formula, space group, case, lab value, theory, theoretical band gap [eV]
GeSi2, Imma, P = 6 GPa, -, GFN1-xTB (tight binding), 0.23
Fe2PtPdNi4, Pmmm, -, -, DFT (PBE), 0.00
YNbCS, R3m, at 1.5 GPa, -, DFT (r2SCAN), 0.00
Ga6Al2P7As, P3m1, (0001) plane strained biaxially by +1.5%, -, WC, 1.05
SnGe4Se5, R3m, -, -, DFT (PBEsol), 0.23
Ba3O2S, I4/mmm, -, -, PW91, 1.88
In2GaAlO6, P-6m2, -, -, HSE06@PBE, 3.20
SnGe5, P3m1, P = 6 GPa, -, TPSS, 0.00
LaTi2S4I, P4/mmm, using the YTi2S4I cell parameters, -, PBEsol+SOC, 0.00
WMo3Se8, P-6m2, -, -, rSCAN, 0.93
TiSi6C7, R3m, [0001] axis strained uniaxially by -0.75%, -, vdW-DF-C09, 0.94
MgZnO2, P4mm, "[001] axis strained by +1.5%, remaining dimensions unchanged", "Mg0.5Zn0.5O (alloy): band gap 4.5 eV (film, metastable solid solution)", DFT-LDA, 1.75
zinc oxide, -, "biaxially strained by -2.4% in the (0001) plane, cell otherwise fixed", unstrained ZnO (P63mc): band gap 3.2 eV (300 K), DFT (PBE), 0.83
h-scandium nitride, -, -, ScN (Fm-3m): band gap 0.9 eV, B3LYP, 1.89
MoSSe, P-6m2, "biaxially strained by +1.5% in the (0001) plane, cell otherwise fixed", "MoSSe (Janus 1H monolayer, P3m1): optical gap 1.75 eV (monolayer, 77 K, photoluminescence)", SCAN, 0.45
GeAs2S2Te2, R-3m, using the GeSb2S2Te2 cell parameters, -, r2SCAN+rVV10, 0.00
LiTa2O5, Cmcm, -, -, RPBE, 0.00
GeSi2O6, C222, -1% biaxial strain in the (100) plane, -, HSE06@PBE, 6.42
boron antimonide, -, "atomically thin sheet, ε_biax = -1% in plane", -, HSE06@PBE, 0.50
AlB2Sb3, P3m1, -, -, rVV10, 0.00
Sb4Se3Te3, C2/m, P = 6 GPa, Sb2Se1.5Te1.5 (alloy) at ambient pressure: optical gap 0.09 eV (optical properties), rev-vdW-DF2, 0.00
AlGaSnO5, P2/m, -, -, DFT (PBEsol), 1.82
Ba3BPO3, P63/mmc, -1% biaxial strain in the (0001) plane, -, HSE06@PBE, 2.21
rock-salt magnesium sulfide, -, [001] axis strained uniaxially by -1.5%, -, DFT-LDA, 2.52